DFT results

## Rb2VO3 (space group Cmcm)
r²SCAN+U (on a learned potential's structures, which DFT didn't relax again where its forces were small, with any size correction from that potential's own relaxations) results
remark: here with no correction for the supercell's size
interstitial Cu migration barrier along the lowest-energy path: 0.453 eV

## ErNiAl2 (space group Cmcm)
r²SCAN results
G: 66 GPa
Young's modulus E: 164 GPa

## tetragonal Cu2BeGeSe4(112) slab (space group I-42m, tetragonal)
r²SCAN results
remark: on the Se side of (112), next to Se
dissociative adsorption barrier of gas-phase H2 (r2SCAN): 0.968 eV
H2 dissociated-state energy with the fragments next to each other (r2SCAN meta-GGA): -0.15 eV
transition-state energy ETS for dissociative adsorption of H2 (r²SCAN): 0.97 eV

## rhombohedral Y-Mn-Co compound Y3MnCo8 (space group R-3m, rhombohedral)
r²SCAN results
density ρ: 7.38 g cm⁻³
energy relative to the most stable decomposition products: 53 meV atom⁻¹
energy of cohesion: 4.55 eV atom⁻¹
density of states at the Fermi energy: 0.83 per eV per atom

## PbSb2O6-type strontium metaantimonate
HSE results
computed minimum direct energy gap: 5.13 eV
density ρ: 5.43 g cm⁻³

## Ti2InC (space group P63/mmc), (10-10) surface
r²SCAN results
surface energy: 1.9 J m⁻²

## olivine-type Cd2GeO4 (space group Pnma)
a search for surface states (r²SCAN) results
remark: may differ on a face or cut of like energy
computed intrusion of empty surface bands into the bulk gap: 0.00 eV
computed extension of filled surface states into the gap from the valence band edge: 0.09 eV
computed portion of the bandgap spanned by surface states: 0.09 eV

## orthorhombic Ti-Al compound Ti3Al5 (space group Pmmm, orthorhombic)
r²SCAN results
G: 87 GPa
Young's modulus E: 210 GPa

## half-Heusler titanium nickel stannide (space group F-43m, cubic)
r²SCAN results
V/N: 17 Å^3/atom
experiment: volume = 17.44 Å³/atom (diffraction)

## Ba4CeTiO8 (space group Cmmm)
HSE results
computed band gap Eg: 4.2 eV

## monoclinic zinc titanium nitride (ZnTi5N6) (space group C2/m, monoclinic)
r²SCAN results
bulk modulus: 279 GPa

## chalcopyrite BeSnAs2
rev-vdW-DF2 results
magnetization M: 0.0 μB/atom